Calculated properties

We ran r2SCAN+rVV10 on Sb3TeS2 [P-3m1, trigonal] and found that its volume is 27.8 Å³/atom. When Ca2CdN2 [I4/mmm, tetragonal] is calculated with r²SCAN, the volume is 17.2 Å³/atom. We ran r²SCAN on V5Al2C3 [R-3m, rhombohedral] and found that its volume is 11.3 Å³/atom. In experiments on Cu3GeS4 (C2/c), the volume is 28.57 Å³/atom (296 K, diffraction). We ran r²SCAN on Cu3GeS4 [I-42m, tetragonal] and found that its volume is 18.0 Å³/atom. When Ca5As3 [P6_3/mcm, hexagonal] is calculated with r²SCAN, the volume is 26.4 Å³/atom. As measured, CaTi2O4 (Cmcm) has a volume of 10.87 Å³/atom (diffraction). We ran r2SCAN+rVV10 on CaTi2O4 [Cmcm, orthorhombic] and found that its volume is 10.6 Å³/atom. We ran r2SCAN+rVV10 on Zr5Sn4 [P6_3/mcm, hexagonal] and found that its volume is 22.1 Å³/atom. We ran r²SCAN on Hf2N2Se [P-3m1, trigonal] and found that its volume is 14.9 Å³/atom.